First-principles data

As measured, Sn (I41/amd) has a volume of 27.06 Å³/atom (298 K, diffraction). Calculations on Sn in Pm-3m with WC yield an average volume per atom of 27.8 Å³ per atom.
Calculations on a sheet of BiSbSe3 with DFT-PBE yield an electron affinity of 5.05 eV.
Calculations on lithium indate (LiInO2) in I4_1/amd (+2.4% biaxial strain in the (001) plane) with DFT-PBEsol yield a strain energy of 7.864 meV per atom and a mean in-plane stress σ∥ (positive = tensile) of 4.812 GPa.
Calculations on WTi in Cmmm (+2% biaxial strain in the (010) plane) with EAM (force field) yield an average volume per atom of 17.2 Å³ per atom.
Calculations on ordered SnS0.25Se1.75 in Pm with DFT (LDA) yield a computed energy gap of 0.00 eV.
With DFT (LDA), we obtain for epsilon-indium(II) selenide (remark: doubtful: it includes the strain energy of another functional's geometry) a relative energy vs. the C2/m polymorph of -0.07 meV per atom.
Calculations on Ag3Cu5O4 in C2 with DFT-r2SCAN yield a mean first-shell distance at the Ag site of 2.252 Å.
Calculations on a nanosheet of vanadium tribromide (VBr3) (+0.5% biaxial strain in its plane) with DFT-HSE06 yield a net magnetization of 0.50 μB/atom.
With DFT-PBEsol, we obtain for Ta2CuAl in Pmmm a formation energy from the elements of -0.06 eV per atom.
When PbHfO3 (perovskite, Pbam) is measured, the band gap is 3.4 eV (optical measurement). Calculations on cubic PbHfO3 in Pm-3m with revPBE yield a computed smallest direct gap of 2.543 eV.
With DFT-r2SCAN, we obtain for MnLi2O2F in Cc (+2% biaxial strain in the (001) plane, other dimensions held) a net magnetization of 0.67 μB/atom.
Calculations on Zn6Cd2S6TeSe in Pm with DFT (LDA) yield an electron effective mass of 0.12 m_e.
With DFT-PBE, we obtain for Nb2CSi in Pmmn (at 3 GPa) an average volume per atom of 14.0 Å³ per atom.
Experimentally, Li3N (P6/mmm) has a = 3.66, c = 3.88 Å (C32 type (approximately)) and a density of 1.3 g/cm³. Calculations on α-trilithium nitride with DFT-PBEsol yield a lattice parameter along the a axis of 3.609 Å, a cell parameter along the c axis of 3.849 Å, a theoretical density of 1.332 g/cm³ and a mean NN distance of 2.004 Å.
With PBE+D3, we obtain for RbKFBr in Pmmm (at 2 GPa) a computed energy gap of 4.82 eV.
Calculations on HfSnO4 in Cmmm (-0.5% uniaxial strain along [010]) with HSE06@PBE yield a computed energy gap of 3.92 eV.
Calculations on MgAg2 in Immm (-2.25% uniaxial strain along [001], other dimensions held) with WC yield a computed energy gap of 0.00 eV.
Calculations on NiCoBa2Se4 in P4mm with DFT-PBE yield a net magnetization of 0.07 μB/atom.
In experiments on unstrained Cs2SnI6 (Fm-3m), the volume is 43.67 Å³/atom (293 K, diffraction). Calculations on dicesium tin hexaiodide double perovskite (+1% uniaxial strain along [001]) with PET-OMAD-S (machine-learned potential) yield an average volume per atom of 42.8 Å³ per atom.
Calculations on Ti5Ge3 in P6_3/mcm (-1% biaxial strain in the (11-20) plane) with DFT-PBEsol yield an out-of-plane strain normal to (11-20) of 0.662 %.
Calculations on In14Tl2Ru7Gd2 in Cmmm with PBE+U yield a computed E_CBM − E_VBM over the mesh k-points only (may exceed the true Eg, taken as 0 if below 0.1 eV) of 0.00 eV.
Calculations on Cd2SSe in P3m1 (+3% biaxial strain in the (11-20) plane, other dimensions held) with DFT-PBE (remark: without LO-TO splitting) yield an ω_max(Γ) of 223 cm^-1.
In the lab, HfO2 (P21/c) shows a shear modulus of 109.2 GPa (powder, sonic resonance at room temperature). In the lab, HfO2 (monoclinic, P21/c) shows a Young's modulus of 246 GPa (ceramic, 298 K). Calculations on hafnium(IV) oxide (HfO2) in P4_2/nmc with DFT-PBEsol yield a shear modulus (VRH average) of 69.59 GPa, a Hill-averaged Young's modulus of 187.2 GPa and a relative energy vs. the Pca21 polymorph of 25.10 meV per atom.
With SevenNet-0+D3(BJ) (machine-learned potential), we obtain for AlGaLi2O4 in C222_1 (remark: without LO-TO splitting) an ω_max(Γ) of 789 cm^-1.